First-principles data

Crystal & Space group & Method & Result & expt. \\
\hline
rhombohedral chromic sulfate (Cr$_2$(SO$_4$)$_3$) & R$\bar{3}$ & HSE06 & lattice parameter along the a axis 8.192 Å; c lattice constant 22.052 Å & a = 8.132, c = 21.943 Å (hexagonal) \\
orthorhombic Li$_2$Mo$_2$O$_{11}$Se$_2$ & Pmn2$_1$ & PBE & lattice parameter along the a axis 8.417 Å; b 17.017 Å; c lattice constant 19.649 Å & - \\
cubic STO & - & revPBE+D3 & lattice parameter along the a axis 3.911 Å & a = 3.9 Å (cubic perovskite, ceramic, 298 K, powder XRD) \\
titanite-type CaSi2O5 & C2/c & PBE & lattice parameter along the a axis 6.441 Å; b 8.465 Å; c lattice constant 6.637 Å; beta 113.65 ° & a = 6.342 Å (single crystal, single-crystal X-ray diffraction at room pressure, on the paper's own axes) \\
Cs2MgGe3Se8 & P212121 & PBE & lattice parameter along the a axis 7.811 Å; b 13.889 Å; c lattice constant 18.067 Å & a = 7.663, b = 12.724, c = 17.772 Å (293 K, diffraction, on the paper's own axes) \\
orthorhombic strontium hydroxide (Sr(OH)$_2$) & Pnma & rVV10 & lattice parameter along the a axis 9.903 Å; b 3.927 Å; c lattice constant 6.063 Å & - \\
KV4O10 & Cmcm & LDA & lattice parameter along the a axis 3.628 Å; b 11.246 Å; c lattice constant 18.248 Å & a = 3.678, b = 11.612, c = 18.633 Å (diffraction, on the paper's own axes) \\
layered perovskite distrontium ruthenate & - & HSEsol & lattice parameter along the a axis 3.839 Å; c lattice constant 12.578 Å & a = 3.86, c = 12.729 Å (100 K, diffraction) \\
Ni3Sn-type lanthanum trialuminide & - & PBEsol & lattice parameter along the a axis 6.598 Å; c lattice constant 4.599 Å & a = 6.667, c = 4.616 Å (Ni3Sn type, X-ray powder diffraction) \\
tetragonal SnFeRh$_2$ & I4/mmm & B3LYP & lattice parameter along the a axis 4.213 Å; c lattice constant 7.013 Å & a = 4.15, c = 6.912 Å (tetragonally distorted Heusler, 293 K) \\
half-Heusler lithium zinc phosphide & - & PBE+D3 & lattice parameter along the a axis 5.640 Å & a = 5.78 Å (antifluorite type) \\
A15 trimolybdenum silicide & Pm$\bar{3}$n & r2SCAN+D3 & lattice parameter along the a axis 4.863 Å & a = 4.888 Å (A15) \\
CsBi4Te6 & C2/m & r2SCAN+D4 & lattice parameter along the a axis 52.212 Å; b 4.408 Å; c lattice constant 14.606 Å; beta 101.02 ° & a = 51.92, b = 4.402, c = 14.512 Å (single crystal, 293 K, single-crystal X-ray diffraction, on the paper's own axes) \\
wurtzite InN & P63mc & PBE0 & lattice parameter along the a axis 3.536 Å; c lattice constant 5.700 Å & a = 3.545, c = 5.703 Å (wurtzite, 298 K) \\
CdI2-type cobalt bromide & - & optB86b-vdW & lattice parameter along the a axis 3.688 Å; c lattice constant 6.007 Å & a = 3.728 Å (CdI2 type) \\
hcp dysprosium & - & BLYP & lattice parameter along the a axis 3.654 Å; c lattice constant 5.685 Å & a = 3.59, c = 5.647 Å (hcp) \\
hexagonal Sn$_3$Hf$_5$ & P6$_3$/mcm & LDA & lattice parameter along the a axis 8.272 Å; c lattice constant 5.599 Å & a = 8.391, c = 5.823 Å (diffraction) \\
orthorhombic platinum monogermanide & - & RPBE & lattice parameter along the a axis 5.868 Å; b 3.773 Å; c lattice constant 6.220 Å & a = 5.719, b = 3.697, c = 6.084 Å (diffraction, on the paper's own axes) \\
orthorhombic Zn$_4$Si$_2$O$_7$(OH)$_2$·H$_2$O & Imm2 & r2SCAN & lattice parameter along the a axis 8.421 Å; b 10.734 Å; c lattice constant 5.088 Å & a = 8.366, b = 10.714, c = 5.113 Å (70 K, diffraction, on the paper's own axes) \\
1T-TiS2 & P-3m1 & HSE06+D3 & lattice parameter along the a axis 3.357 Å; c lattice constant 5.500 Å & a = 3.407, c = 5.701 Å (hexagonal) \\
LiBH4 & Pnma & vdW-DF2 & lattice parameter along the a axis 6.864 Å; b 4.505 Å; c lattice constant 6.782 Å & - \\
paraelectric antimony sulfoiodide & Pnma & r2SCANh & lattice parameter along the a axis 8.871 Å; b 4.102 Å; c lattice constant 10.489 Å & a = 8.49, b = 4.16, c = 10.1 Å (diffraction, on the paper's own axes) \\
hexagonal terbium diboride (TbB$_2$) & P6/mmm & PBE & lattice parameter along the a axis 3.301 Å; c lattice constant 3.905 Å & a = 3.28, c = 3.86 Å (hexagonal) \\
perovskite Ni$_3$MgC & - & revTPSS & lattice parameter along the a axis 3.776 Å & a = 3.806 Å (cubic antiperovskite, powder) \\
C15 Bi$_2$Rb & - & revTPSS & lattice parameter along the a axis 9.547 Å & a = 9.609 Å (C15) \\
NaCl-type terbium nitride & - & HSEsol & lattice parameter along the a axis 4.886 Å & a = 4.933 Å (diffraction) \\
cubic aluminum nitride (AlN) & F$\bar{4}$3m & r2SCAN & lattice parameter along the a axis 4.370 Å & a = 4.38 Å (zincblende, 298 K) \\
cubic dysprosia (Dy$_2$O$_3$) & Ia$\bar{3}$ & BEEF-vdW & lattice parameter along the a axis 10.714 Å & a = 10.65 Å (D5_3 (bixbyite type), diffraction) \\
type-I clathrate Cu$_3$Ba$_4$Ge$_{20}$ & - & PBE+D3 & lattice parameter along the a axis 10.667 Å & a = 10.676 Å (diffraction) \\
Mo2BC & Cmcm & rev-vdW-DF2 & lattice parameter along the a axis 3.095 Å; b 17.459 Å; c lattice constant 3.064 Å & - \\
stibiocolumbite (NbSbO$_4$) & - & LDA & lattice parameter along the a axis 5.480 Å; b 4.863 Å; c lattice constant 11.691 Å & a = 5.557, b = 4.932, c = 11.795 Å (diffraction, on the paper's own axes) \\
CsCl-type AgMg & - & rev-vdW-DF2 & lattice parameter along the a axis 3.308 Å & a = 3.32 Å (B2) \\